PET-OMat-S (machine-learned potential) predicts that tetragonal Hf₂ReRh (space group P4/mmm, No. 123) (at the lattice parameters of Hf₂MnRh) has an elastic stiffness c44 of 95.60 GPa, a Poisson's ratio (Hill) of 0.319, a longitudinal sound speed in the polycrystalline material of 4.823 km/s, a polycrystalline transverse sound velocity of 2.485 km/s and an elastic-constant Debye temperature T_D of 325.7 K.

HSE06 hybrid DFT predicts that monoclinic K₂HgSiSSe₃ (space group Cm, No. 8) has a calculated density of 4.158 g/cm^3, a mean nearest-neighbor separation of 2.516 Å, a cell parameter a of 7.943 Å, a lattice parameter b of 8.195 Å, a lattice parameter c of 7.362 Å and a lattice angle β of the conventional cell of 106.3 degrees.

r2SCAN meta-GGA predicts that Cu5CoPd3Pt (space group Pmm2) has a density of states N(E) averaged over approximately E_F ± 0.2 eV of 0.549 states/eV per atom, a DOS spin polarization near E_F of -20.61 % and a maximum atom-resolved spin moment of 2.109 μB.

DFT (PBEsol) predicts that tetragonal La₂Ni₃MnSi₄ (space group P4̄m2, No. 115) (at the lattice parameters of La₂Ni₃MnGe₄) (remark: doubtful) has a DOS spin polarization near E_F of 22.42 %.

HSE06 hybrid DFT gives trigonal Sn₃Br₄I₂ (space group P3̄m1, No. 164) ((0001) in-plane biaxial strain of +2%) a calculated E_g (direct) of 2.636 eV.

DFT (PBEsol) predicts that orthorhombic RhNiCu₂Al₄ (space group Imma, No. 74) has a compression modulus of 160 GPa.

rVV10 gives trigonal Zr₂PtS₂Se₄ (space group P3m1, No. 156) a heat of formation of -1.12 eV atom⁻¹.

DFT (PBEsol) gives orthorhombic Hf₂ZrNi₄Ge₂Si₂ (space group Immm, No. 71) an elastic-constant Debye temperature T_D of 471.0 K.

r2SCAN meta-GGA predicts that cubic FeIr₇ (space group Fm3̄m, No. 225) (remark: not the ground state) has a magnetic moment of 0.56 μ_B/atom.

r2SCAN meta-GGA gives tetragonal SrLa₂Se₂F₄ (space group I4/mmm, No. 139) (at the lattice parameters of SrLa₂S₂F₄) an elastic stiffness c33 of 149.7 GPa, an elastic stiffness c44 of 53.88 GPa, a Poisson's ratio (Hill) of 0.295, a longitudinal sound speed in the polycrystalline material of 5.370 km/s, a polycrystalline transverse sound velocity of 2.896 km/s and an elastic-constant Debye temperature T_D of 366.8 K.

HSE06 hybrid DFT gives hexagonal UAgGa (space group P6₃/mmc, No. 194) a density of states N(E) averaged over approximately E_F ± 0.2 eV of 0.325 states/eV per atom, a DOS spin polarization near E_F of -1.69 % and a maximum atom-resolved spin moment of 2.505 μB.

PET-MAD-S 1.6 (machine-learned potential) predicts that cubic Ag₄HF₃ (space group Pm3̄m, No. 221) (remark: without LO-TO splitting) has a top zone-centre optical mode of 254 cm^-1.

DFT (PBEsol) predicts that MgMnSe2 (space group P-4m2) (at 1.5 GPa) has a magnetic moment of 1.25 μ_B/atom.

HSE06 hybrid DFT predicts that orthorhombic PbHfO₃ (space group Ima2, No. 46) has an average volume per atom of 15.0 Å³/atom. In experiments on PbHfO3 (Pbam), the volume is 14.10 Å³/atom (100 K, diffraction).

vdW-DF-C09 gives rhombohedral Mn₂S₃ (space group R3̄c, No. 167) a magnetic moment of 0.00 μ_B/atom.

vdW-DF3-opt1 predicts that TaNiAgAl (space group F-43m) (remark: without LO-TO splitting) has a top zone-centre optical mode of 298 cm^-1.